First-principles data

At the DFT-r2SCAN level, the (100) facet of tetragonal Ag₂SrGeS₄ [I4̄2m] shows a surface energy of 0.31 J/m2. According to DFT-HSE06, cubic CuBC₄N₄ (copper(I) tetracyanoborate) [P4̄3m] has a calculated band gap of 4.84 eV. At the Boltzmann equation in the hybrid HSE06 level, tetragonal BeGeAs₂ [I4̄2d] shows a share of the lattice thermal conductivity that is tunnelling between modes at 300 K by the Boltzmann equation in HSE06 of 0.29 %, a ratio of the best direction's lattice thermal conductivity to the worst's at 300 K by the Boltzmann equation in HSE06 of 1.02, a lattice thermal conductivity in its worst direction at 300 K by the Boltzmann equation in HSE06 of 49.87 W/(m K), a mean width of the phonons, as a share of their frequency, at 300 K by the Boltzmann equation in HSE06 of 0.23 %, a mean lattice thermal conductivity at 300 K by the Boltzmann equation in HSE06 of 50.60 W/(m K) and a mean lattice thermal conductivity in HSE06 at 300 K in grains of 20 nm of 5.75 W/(m K). According to DFT-r2SCAN, orthorhombic CdCa₂As₂ [Cmc2₁] has a bulk modulus of 47 GPa. According to DFT-r2SCAN, tetragonal Al₅Ta [P4/nmm] has a ratio of the second-greatest to the greatest of the three principal plasma energies of 1, a share of sunlight that a flat surface absorbs of 37 %, a transmittance of daylight through a film 10 nm thick of 11 %, a plasmonic quality −ε1/ε2 at 633 nm of 0.00, a reflectance at 633 nm of 62 % and a contrast of the reflectance between polarisations at 633 nm of 3 points. According to DFT-r2SCAN, ScHf3Si4 [Pm] has a bulk modulus of 145 GPa. At the DFT-r2SCAN level, cubic InCu₂Er [Fm3̄m] shows a density of 9.75 g/cm³, an energy above competing phases of 32 meV/atom and a states at Fermi level of 0.32 per eV per atom. At the DFT-PBEsol level, Y2MgGa2 [P4/mbm] shows a formation energy of -0.60 eV/atom. At the HSE06+D3 level, rhombohedral Ca₂TeI₂ [R3̄m] shows a magnetic moment of 0.00 μB/atom. According to DFT-r2SCAN, Ba2Ag2Te3 [C2/m] has a volume of 33.9 Å³/atom. According to DFT-r2SCAN, spinel cadmium thioaluminate [Fd3̄m] has a volume of 19.5 Å³/atom. Experimentally, CdAl2S4 (I-4) has a volume of 22.82 Å³/atom (diffraction). According to HSEsol, tetragonal Al₂GeTe [P4̄m2] has an electronic permittivity of 9.96, a lowest optical vibration at Γ of 77 cm⁻¹ and a highest vibration at Γ, with the longitudinal shift of 399 cm⁻¹. According to DFT-r2SCAN, monoclinic MnCd₂S₃ [Cm] has a shear modulus of 17 GPa and a Young's modulus of 47 GPa. At the DFT-PBEsol level, Ca4Cu3Ga [Pmm2] shows a magnetic moment of 0.00 μB/atom. At the r2SCAN+D4 level, monoclinic SiSe₂ (silicon diselenide) [P2₁/c] shows a lowest optical vibration of 27 cm⁻¹, a highest vibration at Γ, with the longitudinal shift of 496 cm⁻¹, a total width of the hyperbolic ranges of 93.8 cm⁻¹ and a lowest polar vibration of 374 cm⁻¹. At the DFT-r2SCAN level, the (101̄1) facet of hexagonal V₂Ti₃Ge₃ [P6₃/mcm] shows a surface energy of 2.20 J/m2.